Calculations on Mn5Ir4Pd (P4/mmm) with GGA-PBE yield a V/N of 13.6 Å^3/atom.
Calculations on MoTaSr₂O₆ (I4/m) with r²SCAN+rVV10 yield a V/N of 12.9 Å^3/atom.
Calculations on monoclinic lanthanum nickel manganite with r²SCAN+U fit to orders, Monte Carlo yield a T_C from J_ij fitted to energies of spin configurations of 273 K. Measurements on it find a Curie temperature of 288 K (roughly, by SQUID magnetometry, on a single crystal).
With r2SCAN meta-GGA, we obtain for CdTi2SnO6 (R-3) a density of 4.96 g/cm^3, an E_hull (compound itself excluded from the hull) of 14 meV per atom and a cohesive energy per atom of 5.62 eV/atom.
Calculations on PtRb₂C₂ (P3̄m1) with HSE06 hybrid DFT yield a computed lowest direct bandgap of 1.79 eV.
With r²SCAN+rVV10, we obtain for U₃CaSb₂Te₃ (P6₃/mcm) a density of 9.00 g/cm^3, an E_hull (compound itself excluded from the hull) of 140 meV per atom, a cohesive energy per atom of 4.67 eV/atom and a N(E_F) of 0.28 per eV per atom.
Calculations on ordered In₀.₅Ga₀.₅S (P6₃mc) with rev-vdW-DF2 yield a ΔH_f of -0.58 eV/atom.
Calculations on CoMgIO₆ (P312) with HSE06 hybrid DFT yield a computed bandgap energy of 3.87 eV.
Calculations on MoKO₃ (Pm3̄m) (compare: mixture) with RPBE yield a RPBE equilibrium volume of 12.62 Å^3/atom, a RPBE formation energy of -1.833 eV/atom and a RPBE max. site moment of 0.00 Bohr magnetons.
With GGA-PBE, we obtain for Sc2Au2InBi (I-42d) a ΔH_f of -0.65 eV/atom.
Calculations on HfGaAl (Imma) with r2SCAN meta-GGA yield a modulus of elasticity in shear of 96 GPa and a Young's modulus of 231 GPa.
With r2SCAN meta-GGA, we obtain for RbCuCl₃ (rubidium copper trichloride) (I4/mcm) a net magnetic moment μ of 0.00 Bohr magnetons per atom.
Calculations on Nb₂MnO₇ (C2/c) with r2SCAN meta-GGA yield a V/N of 11.0 Å^3/atom.
With r²SCAN+rVV10, we obtain for BiKO₂ (I4/mcm) a net magnetic moment μ of 0.00 Bohr magnetons per atom.
With r²SCAN+rVV10, we obtain for CoSe (cobalt(II) selenide) (P6₃mc) a density of 5.48 g/cm^3 and a cohesive energy per atom of 4.10 eV/atom. When CoSe (P63/mmc) is measured, the cohesive energy is 721 kJ/mol (heats of formation). When CoSe (phase not stated) is measured, the density is 7.65 g/cm³ (hexagonal).
Calculations on Cu₃Si₂S₆ (P1) (treated as non-magnetic) with GGA-PBE yield a density of 3.50 g/cm^3, a cohesive energy per atom of 3.90 eV/atom and a N(E_F) of 0.71 per eV per atom.
With r²SCAN+U, we obtain for Li2MnSiO4 (Cc) a ΔH_f of -2.59 eV/atom.
Calculations on V₃O₇ (trivanadium heptoxide) (P2₁/m) with r²SCAN+U yield a density of 3.04 g/cm^3. In the lab, V3O7 (C2/c) shows a density of 3.46 g/cm³ (single crystal, macroscopic density).
Calculations on CuCs₂AsSe₄ (Fddd) with r²SCAN+rVV10 yield a density of 4.64 g/cm^3, an E_hull (compound itself excluded from the hull) of 38 meV per atom and a cohesive energy per atom of 3.17 eV/atom.
With r2SCAN meta-GGA, we obtain for CuNiMo₂P₄ (P3̄m1) a Mo d-band centre (occupied states only) of -3.59 eV.
Calculations on KTlSe2 (I4/mcm) with r²SCAN+rVV10 yield a ΔH_f of -0.81 eV/atom.
Calculations on NiCaO₂ (R3̄m) with r²SCAN+U yield a maximum local magnetic moment of 1.70 Bohr magnetons, a magnetization of 0.00 T and a FM stabilisation energy against the most favourable competing order of -1.1 meV per magnetic atom.
Calculations on BeSO₄ (beryllium sulphate) (Cc) with HSE06 hybrid DFT yield a V/N of 12.2 Å^3/atom. Measurements on BeSO4 (I-4) find a volume of 11.59 Å³/atom (diffraction).
With GGA-PBE, we obtain for MoSr₂O₅ (C2/m) a ΔH_f of -2.58 eV/atom.